Computed values

formula, symmetry, measured, functional, remark, result
π-gadolinium borate, C2/c, "saturation moment per atom = 1.32 μB (powder, 2 K, magnetisation saturated in 9 T)", r2SCAN, the magnetic order is undecided, largest atomic magnetic moment 6.87 μB; saturation magnetization 0.00 T; energy change from FM to the most stable non-FM ordering -2 meV per magnetic atom
L11 NiCu, -, -, r2SCAN, the magnetic order is undecided, largest atomic magnetic moment 0.45 μB; saturation magnetization 0.00 T; magnitude of the spin polarisation P at the Fermi energy 0.00 %; energy change from FM to the most stable non-FM ordering -3 meV per magnetic atom
PtVO4, I4_1md, -, r2SCAN+U, -, largest atomic magnetic moment 0.88 μB; saturation magnetization 0.00 T; energy change from FM to the most stable non-FM ordering -4 meV per magnetic atom
La2InTe, P4/mmm, -, r2SCAN+rVV10, -, largest atomic magnetic moment 0.21 μB; saturation magnetization 0.00 T; magnitude of the spin polarisation P at the Fermi energy 0.00 %; energy change from FM to the most stable non-FM ordering -5 meV per magnetic atom
Ni7Al, Fm-3m, -, r2SCAN, -, largest atomic magnetic moment 0.89 μB; saturation magnetization 0.54 T; magnitude of the spin polarisation P at the Fermi energy 64 %; energy change from FM to the most stable non-FM ordering 37 meV per magnetic atom
Li5Fe7O12, C2, -, r2SCAN+U, -, largest atomic magnetic moment 3.94 μB; saturation magnetization 0.00 T; energy change from FM to the most stable non-FM ordering -126 meV per magnetic atom
FeNiAs, Pm, -, r2SCAN, -, largest atomic magnetic moment 2.89 μB; saturation magnetization 0.00 T; magnitude of the spin polarisation P at the Fermi energy 0.00 %; energy change from FM to the most stable non-FM ordering -73 meV per magnetic atom
Ca2CoO3, Immm, -, r2SCAN+rVV10, the magnetic order is undecided, largest atomic magnetic moment 0.88 μB; saturation magnetization 0.16 T; energy change from FM to the most stable non-FM ordering 1 meV per magnetic atom
Ni2IO6, Pnnm, -, r2SCAN+U, -, largest atomic magnetic moment 1.49 μB; saturation magnetization 0.36 T; magnitude of the spin polarisation P at the Fermi energy 100 %; energy change from FM to the most stable non-FM ordering 20 meV per magnetic atom
Ti4VN4, I4/m, -, r2SCAN, -, largest atomic magnetic moment 1.23 μB; saturation magnetization 0.18 T; magnitude of the spin polarisation P at the Fermi energy 36 %; energy change from FM to the most stable non-FM ordering 45 meV per magnetic atom
monoclinic Mo9O26, P2/c, -, r2SCAN+U, the magnetic order is undecided, largest atomic magnetic moment 0.20 μB; saturation magnetization 0.00 T; energy change from FM to the most stable non-FM ordering 0.0 meV per magnetic atom
HfRh2Au, P4/mmm, -, r2SCAN, the magnetic order is undecided, largest atomic magnetic moment 0.23 μB; saturation magnetization 0.08 T; magnitude of the spin polarisation P at the Fermi energy 32 %; energy change from FM to the most stable non-FM ordering 2 meV per magnetic atom
NiMnF6, R-3, "saturation moment per atom = 0.569 μB (LiSbF6 type, 4.2 K, magnetization vs 1/H)", r2SCAN+U, -, largest atomic magnetic moment 2.56 μB; saturation magnetization 0.64 T; energy change from FM to the most stable non-FM ordering 5 meV per magnetic atom
Ba3Ga4, Immm, -, r2SCAN+rVV10, the magnetic order is undecided, largest atomic magnetic moment 0.02 μB; saturation magnetization 0.02 T; magnitude of the spin polarisation P at the Fermi energy 9 %
Na2Ni3O6, C2/m, -, r2SCAN+U, -, largest atomic magnetic moment 1.66 μB; saturation magnetization 0.00 T; energy change from FM to the most stable non-FM ordering -5 meV per magnetic atom
BaCuInF7, C2/c, -, r2SCAN+U, the magnetic order is undecided, largest atomic magnetic moment 0.79 μB; saturation magnetization 0.08 T; energy change from FM to the most stable non-FM ordering 0.0 meV per magnetic atom
G-phase Sc6Ni16Si7, -, -, r2SCAN, the magnetic order is undecided, largest atomic magnetic moment 0.04 μB; saturation magnetization 0.03 T; magnitude of the spin polarisation P at the Fermi energy 3 %; energy change from FM to the most stable non-FM ordering 3 meV per magnetic atom
Sc3CoSi3, C2/m, -, r2SCAN, the magnetic order is undecided, largest atomic magnetic moment 0.70 μB; saturation magnetization 0.00 T; magnitude of the spin polarisation P at the Fermi energy 0.00 %; energy change from FM to the most stable non-FM ordering -2 meV per magnetic atom
FeGa2O4, Imma, -, r2SCAN+U, -, largest atomic magnetic moment 3.44 μB; saturation magnetization 0.00 T; energy change from FM to the most stable non-FM ordering -22 meV per magnetic atom
MgFeVMo3O14, P21, -, r2SCAN+U, -, largest atomic magnetic moment 3.98 μB; saturation magnetization 0.00 T; energy change from FM to the most stable non-FM ordering -2 meV per magnetic atom
Gd2Cl3, C2/m, "Gd2Cl3 (phase not stated): ordered moment = 5.5 μB (single crystal, for Gd, Gd1 site (octahedra bases), not saturated at 14.5 K, neutron diffraction)", r2SCAN, -, largest atomic magnetic moment 7.19 μB; saturation magnetization 0.00 T; energy change from FM to the most stable non-FM ordering -65 meV per magnetic atom
RbMn2Se4, P2/m, -, r2SCAN, the magnetic order is undecided, largest atomic magnetic moment 3.74 μB; saturation magnetization 0.42 T; magnitude of the spin polarisation P at the Fermi energy 100 %; energy change from FM to the most stable non-FM ordering 0.0 meV per magnetic atom
MnNi3Ge2, P21/m, -, r2SCAN, -, largest atomic magnetic moment 3.62 μB; saturation magnetization 0.00 T; magnitude of the spin polarisation P at the Fermi energy 0.00 %; energy change from FM to the most stable non-FM ordering -9 meV per magnetic atom
Gd7Ir2Se2, Imm2, -, r2SCAN, -, largest atomic magnetic moment 7.43 μB; saturation magnetization 0.00 T; magnitude of the spin polarisation P at the Fermi energy 0.00 %; energy change from FM to the most stable non-FM ordering -8 meV per magnetic atom
Sr3TiTaO7, I4mm, -, r2SCAN, the magnetic order is undecided, largest atomic magnetic moment 0.33 μB; saturation magnetization 0.05 T; magnitude of the spin polarisation P at the Fermi energy 63 %; energy change from FM to the most stable non-FM ordering -3 meV per magnetic atom
Sr2FeAl3O8, P2_1, -, r2SCAN+U, the magnetic order is undecided, largest atomic magnetic moment 3.77 μB; saturation magnetization 0.00 T; energy change from FM to the most stable non-FM ordering 0.0 meV per magnetic atom
α-manganese arsenide, -, "ordered moment = 3.5 μB (NiAs type, powder, for Mn, 130 K, magnetic form factor extrapolated to zero scattering vector, neutron diffraction), saturation magnetisation = 1.09 T (0 K)", r2SCAN, -, largest atomic magnetic moment 3.73 μB; saturation magnetization 1.23 T; magnitude of the spin polarisation P at the Fermi energy 8 %; energy change from FM to the most stable non-FM ordering 72 meV per magnetic atom
MgNiBr4, C2/m, -, r2SCAN+rVV10, -, largest atomic magnetic moment 1.55 μB; saturation magnetization 0.00 T; energy change from FM to the most stable non-FM ordering -5 meV per magnetic atom
ScVO3, Ibca, -, r2SCAN+U, the magnetic order is undecided, largest atomic magnetic moment 1.56 μB; saturation magnetization 0.42 T; energy change from FM to the most stable non-FM ordering 0.0 meV per magnetic atom
Fe3CrV4O16, P2/m, -, r2SCAN+U, -, largest atomic magnetic moment 4.00 μB; saturation magnetization 0.08 T; energy change from FM to the most stable non-FM ordering -20 meV per magnetic atom
VWNi6, P4/mmm, -, r2SCAN, the magnetic order is undecided, largest atomic magnetic moment 0.49 μB; saturation magnetization 0.00 T; magnitude of the spin polarisation P at the Fermi energy 0.00 %; energy change from FM to the most stable non-FM ordering -3 meV per magnetic atom
clinopyroxene NaMnGe2O6, -, "ordered moment = 1.92 μB (for Mn, 3 K, neutron powder diffraction)", r2SCAN, -, largest atomic magnetic moment 3.28 μB; saturation magnetization 0.40 T; energy change from FM to the most stable non-FM ordering 2 meV per magnetic atom